Calculated properties

formula, symmetry, case, functional, volume per atom [Å^3/atom], measured
ZnSe, -, -, PET-MAD-S 1.6 (machine-learned potential), 23, volume = 22.76 Å³/atom (diffraction)
PbZn₃S₂Se₂, Cmm2, -, DFT (PBEsol), 23, -
Ta₈Re, I4/mmm, -, r2SCAN meta-GGA, 18, -
KLaZrTiO₆, F-43m, -, DFT (PBEsol), 13, -
Ti₂TaSi₃, Cmmm, -, PET-MAD-S 1.6 (machine-learned potential), 15, -
InGa₃N₃As, R3m, -, PET-OMAD-S (machine-learned potential), 15, -
CrRu₅, Cmmm, -, MACE-MPA-0 (machine-learned potential), 14, -
Sc6WO12, R-3, at 1.5 GPa, DFT (PBEsol), 11, Sc6WO12 (R-3) at ambient pressure: volume = 11.64 Å³/atom (diffraction)
Sr₂CuO₂Cl₂, I4/mmm, +3% uniaxial strain along [110], DFT-LDA, 17, unstrained Sr2CuO2Cl2 (I4/mmm): volume = 17.63 Å³/atom (diffraction)
RhCu₃Ag₂, Amm2, -, HSE06 hybrid DFT, 14, -
ScGaAl₂N₄, Pm, Pm order with 46% unlike pairs, SevenNet-l3i5 (machine-learned potential), 12, -
La₂Pt₂CuAuZn₄, P-4m2, +2.25% uniaxial strain along [110], PET-OMAD-S (machine-learned potential), 19, -